DFT-PBEsol predicts that Eu2PBr in R-3m has a net spin moment of 3.47 μ_B/atom.
DFT-HSE06 predicts that CsRb2I3Br6 in C2/m has a me* of 0.78 mₑ.
DFT (LDA) gives an AuRbC2(1 1 0) slab in P4/mmm (6.3 Å film) (remark: doubtful: it includes the strain energy of another functional's geometry) a γ_surf of 0.27 J m⁻².
DFT-HSE06 gives a neutral Ga monovacancy (VGa) in Ga4Ag8Sr in C2/m (26-atom cell) an average DOS within approximately ±0.4 eV of the Fermi level of 0.283 states/eV per atom.
DFT-HSE06 predicts that magnesium tin nitride in I-42d has a computed band-gap energy of 2.25 eV. Measurements on MgSnN2 (alloy, Fm-3m) find a band gap of 2.3 eV.
DFT-HSE06 predicts that the (11-20) surface of InAl3N2As2 in P3m1 (9.1 Å film) has a computed band-gap energy of 0.85 eV.
DFT-HSE06 gives Al-site Ga (GaAl) (site 1 of 3) in HfAl6MgN8 in C2/m (1 in 12) a computed widest band gap in the vicinity of the Fermi level of 2.459 eV and a computed electronic gap between occupied and empty levels of 2.459 eV.
DFT-PBEsol predicts that Ni8Hf in I4/mmm has a cell volume per atom of 11.3 Å3/atom.